{"formula": "AgCu2AuSn2", "sg": "I4mm", "case": "+1% biaxial strain in the (100) plane", "xc": "DFT (PBE)", "cell volume per atom [Å³ per atom]": 19.1}
{"formula": "monoclinic MgCu₅S₆", "sg": "#8", "xc": "DFT (PBE)", "formation energy per atom [eV/atom]": -0.35}
{"formula": "Sc2GaN3", "sg": "P-3m1", "case": "+2.4% biaxial strain in the (0001) plane", "xc": "DFT (r2SCAN)", "relative change in the (0001) interplanar spacing [%]": -1.033}
{"formula": "rocksalt lithium chloride", "xc": "PBE+D3(BJ)", "cell volume per atom [Å³ per atom]": 15.9, "experimental value": "volume = 17.00 Å³/atom (diffraction)"}
{"formula": "orthorhombic Na₉Sn₄", "sg": "#63", "xc": "DFT (PBEsol)", "formation energy per atom [eV/atom]": -0.20}
{"formula": "rhombohedral PbSi₉", "sg": "#160", "xc": "DFT (r2SCAN)", "cell volume per atom [Å³ per atom]": 21.7}
{"formula": "Pt3TeSe3S2", "sg": "R3", "xc": "DFT (PBEsol)", "formation energy per atom [eV/atom]": -0.39}
{"formula": "CuCo2GaO4", "sg": "C2/m", "xc": "PET-MAD-S 1.6 (machine-learned potential)", "isotropic shear modulus μ (Hill approximation) [GPa]": 89.13, "polycrystalline Young's modulus (Hill) [GPa]": 229.2, "Poisson's ratio from the Hill-averaged bulk and shear moduli": 0.286, "isotropic aggregate VP [km s⁻¹]": 6.753, "aggregate shear-wave velocity VS [km s⁻¹]": 3.698, "Debye temperature from elastic constants [K]": 569.1}
{"formula": "monoclinic ordered Y₃Sc₀.₅Ga₀.₅N₄", "sg": "#12", "xc": "PET-OMAD-S (machine-learned potential)", "formation energy per atom [eV/atom]": -1.63}
{"formula": "cubic ordered Ga₀.₂₅Al₀.₇₅N", "sg": "#215", "xc": "hybrid DFT (HSE06)", "computed minimum direct energy gap [eV]": 4.687, "experimental value": "Ga0.25Al0.75N (alloy, wurtzite, P63mc): band gap = 5.25 eV (film, 300 K, deep-UV photoluminescence)"}
{"formula": "trigonal ordered Hf₀.₂₅Zr₀.₇₅Se₂", "sg": "#164", "xc": "GFN1-xTB (tight binding)", "remark": "doubtful: it relaxed to a cell whose proportions differ from the given one's by over 8%", "computed band-gap energy [eV]": 0.04}
{"formula": "InAlN2", "sg": "P3m1", "case": "+1% biaxial strain in the (0001) plane", "xc": "DFT (PBE)", "unit-cell edge length a [Å]": 3.370, "c [Å]": 5.477, "mass per unit volume [g/cm3]": 5.234, "mean nearest-neighbour distance [Å]": 1.976, "shortest N–neighbor distance in the first coordination shell [Å]": 1.881, "maximum first-shell bond length around nitrogen [Å]": 2.209}